First-principles data

## tetragonal Fe2 La2 O3 S2 in I4/mmm
r2SCAN meta-GGA results
volume: 16 Å³ per atom

## Sr3P2 in P-3m1
LAK results
volume: 32 Å³ per atom

## hexagonal Cl3 Hg1 Rb1 in P6$_3$/mmc
r2SCAN meta-GGA results
volume: 30 Å³ per atom

## MnCrO3 in P-1
r2SCAN meta-GGA results
largest atomic moment: 3.20 μB
magnetisation: 0.00 T
lead of parallel spins over the best other order: -65 meV per magnetic atom

## orthorhombic Fe2 Rb1 S3 in Cmcm
DFT (PBE) results
energy of formation: -0.8 eV per atom

## beta-MoB2 in R-3m
r2SCAN meta-GGA results
net moment: 0.0 μB per atom

## orthorhombic Cu2 Na1 Nb1 S4 in Ama2
r2SCAN meta-GGA results
volume: 24 Å³ per atom
observed: volume = 23.76 Å³/atom (293 K, diffraction)

## rhombohedral silver tin diselenide in R-3m
DFT (PBE) results
net moment: 0.0 μB per atom